dinickel boride (Ni2B) (I4/mmm, #139); r²SCAN; electronic DOS in a window of about ±0.4 eV centered on the Fermi energy: 0.397 states/eV per atom
NbCr2W2 (Cm); MACE-MPA-0 (machine-learned potential); largest normal-mode wavenumber at the simulation cell's Brillouin-zone center: 274.9 cm⁻¹; ΔH_mix relative to Cr3W2 (C2/m) and Nb3W2 (C2/m): 25.84 meV atom⁻¹
RuIr3O8 (R-3, #148); PBEsol; electronic DOS in a window of about ±0.4 eV centered on the Fermi energy: 0.600 states/eV per atom
Ga2Al6N7P (P3m1, #156), Zn on the Ga site (Zn(Ga)) (next to 1 N), Zn doping level: 25%; r²SCAN; unit cell dimension a: 3.171 Å; cell length c: 21.07 Å; avg. dopant–NN distance: 1.951 Å; ΔV_atom/V_atom: -0.789 %
orthorhombic beryllium silicon nitride; LDA; calculated maximum gap around the Fermi energy: 4.991 eV; calculated E_LUMO − E_HOMO: 4.991 eV
Ag4CuZn5 (P4/mmm, #123), (110) slab, 4.2 Å thin film; r²SCAN; surface energy: 1.01 J m-2
Ru5Ir6Co (Immm, #71), (001) slab, 17.0 Å thin film; optPBE-vdW (remark: doubtful); electronic DOS in a window of about ±0.2 eV centered on the Fermi energy: 1.195 states/eV per atom; near-E_F spin polarization: -3.38 %; highest spin moment of any atom: 0.916 μB
Ta2PtPd4 (C2/m); PET-OMAD-S (machine-learned potential); ΔE_f: -0.56 eV atom⁻¹
YInI6, neutral vacant I site (Va(I)) in a sheet, 32-atom supercell, elemental reference states; PBEsol; formation energy E_f: 1.93 eV
L12 TaCo3; HSE12s; electronic DOS in a window of about ±0.4 eV centered on the Fermi energy: 0.378 states/eV per atom
MgPt2Ga (P63/mmc, #194), neutral Mg antisite on the Ga site (Mg(Ga)), 32-atom supercell; r2SCAN+SOC; electronic DOS in a window of about ±0.4 eV centered on the Fermi energy: 0.390 states/eV per atom
HfTaS3Se (Pm, #6); r²SCAN; electronic DOS in a window of about ±0.2 eV centered on the Fermi energy: 0.339 states/eV per atom
Ag2CdSiSe2Te2 (Fmm2, #42), (110) slab, 15.1 Å thin film; HISS; IP: 6.03 eV
PtAg3 (P-6m2, #187), Ga on the Pt site (Ga(Pt)), 1-in-9 replacement; PET-OMat-S (machine-learned potential); substitution energy E_sub: -0.43 eV
Pd3B2 (R-3c, #167); PET-OMAD-S (machine-learned potential); G_VRH: 67.00 GPa; isotropic Young's modulus in the Voigt–Reuss–Hill (VRH) scheme: 181.9 GPa; C11: 294.4 GPa; C12: 138.4 GPa; C13: 198.1 GPa; C33: 260.8 GPa
CrAsTe (P213, #198), (001) slab, 12.5 Å thin film; r²SCAN; IP: 4.98 eV
Rh3Pt (Pm-3m), neutral Pt vacancy, 32-atom cell, Pt-rich; r²SCAN; formation energy E_f: 2.12 eV
NbMoSe3Te (Pmn21, #31), atomically thin sheet, 2-layer stack; rVV10 (remark: doubtful); WF: 5.56 eV
CaHf3N4 (P63/mmc, #194), neutral vacant Ca site (Va(Ca)), 48-atom supercell, elemental reference states; HSE06 (remark: doubtful: it includes the strain energy of another functional's geometry); formation energy E_f: 1.56 eV
InAlSe2 (I4/mcm, #140), Te on the Se site (Te(Se)), 1-in-16 replacement; PBEsol; substitution energy E_sub: 0.77 eV
TaWSe4 (Pmma, #51); r²SCAN; calculated band gap: 0.00 eV
PdAu2Sn4 (C2/m, #12), (110) slab, 11.7 Å thin film; HSE06; WF: 4.32 eV
Fe3Al5 (P4/mmm, #123), (110) slab, 4.1 Å thin film; r2SCAN+SOC; surface energy: 1.55 J m-2
CaMnAsH (P4/nmm, #129), neutral vacant H site (Va(H)), 32-atom supercell, elemental reference states; PBEsol; formation energy E_f: 0.81 eV
chromium aluminum carbide (Cr2AlC) (R-3m, #166), (11-20) slab, 8.4 Å thin film; HSE12s; calculated band gap: 0.00 eV [experiment: bulk Cr2AlC (P63/mmc): band gap 0 eV (a metal, no gap)]
Zr3TiS4Se4 (Cm, #8); rVV10; calculated band gap: 0.24 eV
Ba3Ti2MnO9 (P-3m1, #164), neutral O interstitial (O(i)), 45-atom supercell, elemental reference states; HSE06 (remark: doubtful: it includes the strain energy of another functional's geometry); formation energy E_f: 2.07 eV
BaAgSbSe3 (P21/m); PBEsol; ΔE_f: -0.83 eV atom⁻¹
ErPdCu4 (F-43m, #216), Zn on the Pd site (Zn(Pd)), 1-in-4 replacement; HISS (remark: doubtful: the cells may be in different spin or electronic states, so their differences needn't come from the stated change); electronic DOS in a window of about ±0.4 eV centered on the Fermi energy: 0.355 states/eV per atom; near-E_F spin polarization: 1.32 %; total magnetization of the cell: 12.61 μB; highest spin moment of any atom: 3.043 μB
RhCu2In (I-4m2, #119); GAM (remark: doubtful: it includes the strain energy of another functional's geometry); ΔE_f: -0.17 eV atom⁻¹
Be2Ge2PSbAs2 (P1, #1); HSE06; calculated band gap: 0.44 eV
CdSnAsSb (Cc, #9), (010) slab, 17.9 Å thin film; HSE06; calculated minimum direct energy gap: 0.842 eV